Simulation summary

* trigonal CuNi2Sn [P3m1, trigonal]: revPBE electronic DOS in a window of about ±0.4 eV centered on the Fermi energy 0.604 states/eV per atom
* K2HF [P4/mmm]: r2SCAN hole effective mass m_h* harmonically averaged over directions 1.278 m0
* MnFePtNi [Pmmm]: PBE unit cell dimension a 3.658 Å, unit-cell parameter b 3.778 Å, lattice constant c 3.791 Å, D_calc 11.55 g/cc, ⟨d_NN⟩ 2.630 Å, shortest bond length from Ni to its first coordination sphere 2.630 Å
* orthorhombic Cr2GeO4 [I212121, orthorhombic]: PBE+U unit cell dimension a 5.832 Å, unit-cell parameter b 10.06 Å, lattice constant c 11.77 Å
* InGa4YN6 [Cm]: LDA (remark: doubtful: it includes the strain energy of another functional's geometry) heat of formation -0.7 eV/atom
* AgAlSeS [I212121], -2% biaxial strain in the (001) plane: PBEsol computed smallest valence-to-conduction band gap at the same k-point 1.488 eV
* triclinic ordered BaHf0.75Zr0.25S3 [P-1, triclinic], -3% uniaxial deformation along [001], cell otherwise fixed: r2SCAN computed E_g 1.5 eV
* trigonal LaO3Sc [P3m1, trigonal]: PBEsol (remark: doubtful: the cell is unstable against strain in DFT) second-order elastic constant C11 199.4 GPa, second-order elastic constant C12 156.6 GPa, second-order elastic constant C13 82.96 GPa, second-order elastic constant C33 142.2 GPa, second-order elastic constant C44 66.83 GPa
* tetragonal ordered Sn0.5Ge0.5O [I4mm, tetragonal]: rev-vdW-DF2 computed E_g 0.7 eV
* rhombohedral Ca3NiO6Ti [R-3c, rhombohedral]: PBE+U net magnetic moment μ 0.2 μB/atom
* monoclinic AlO4Ta [C2/m, monoclinic], -0.75% [010] uniaxial strain: r2SCAN computed smallest valence-to-conduction band gap at the same k-point 4.944 eV
* ZrSiS [P4/nmm], +1.6% uniaxial strain along [100], other dimensions held: PBE min. optical phonon freq. at Γ (imag. as negative) 121.4 1/cm
* 2H-Au: EAM (force field) modulus of rigidity (Hill average) 28.47 GPa, modulus of elasticity (Hill average) 80.80 GPa, second-order elastic constant C11 211.9 GPa, second-order elastic constant C12 155.8 GPa, second-order elastic constant C13 132.6 GPa, second-order elastic constant C33 228.7 GPa; vs lab value: Au (Fm-3m): shear modulus 27.6 GPa, Young's modulus 78 GPa (isotropic)
* orthorhombic ordered Mg0.25Zn0.75O [Pmn21, orthorhombic]: SevenNet-0 (machine-learned potential) cell volume per atom 12 Å^3/atom
* tetragonal Al2BaO6Ti [P4/mmm, tetragonal]: HSE06 computed E_g 1.3 eV
* tetragonal NbRb3Se4 [I-42m, tetragonal]: revTPSS computed E_g 2.2 eV
* rhombohedral Ga2InO6Sc [R3, rhombohedral], biaxial ε_∥ = +1.5%, (0001) plane: PBEsol cell volume per atom 11 Å^3/atom
* rhombohedral ordered AlTe0.5Se0.5 [R3m, rhombohedral]: PBEsol+D3(BJ) effective mass of electrons 0.34 m0
* cubic Cl4CuNa3 [P-43m, cubic]: MACE-MPA-0 (machine-learned potential) heat of formation -1.5 eV/atom
* tetragonal InKSe2 [I-42d, tetragonal], biaxial ε_∥ = -2%, (001) plane: HSE06@PBE computed smallest valence-to-conduction band gap at the same k-point 2.266 eV; vs lab value: InKSe2 (C2/c): optical gap 2.71 eV (at an unstated temperature, from a Tauc plot of absorption, on a film)
* In2Al5P7 [R3m]: PBE (remark: doubtful: it includes the strain energy of another functional's geometry) heat of formation -0.5 eV/atom
* orthorhombic AlGa2N3 [Imm2, orthorhombic]: PBEsol B_0 193 GPa
* cubic Ag7Nb [Im-3m, cubic]: PBE heat of formation 0.4 eV/atom
* trigonal Al6CoNiRu [P3m1, trigonal]: SevenNet-0 (machine-learned potential) B_0 123 GPa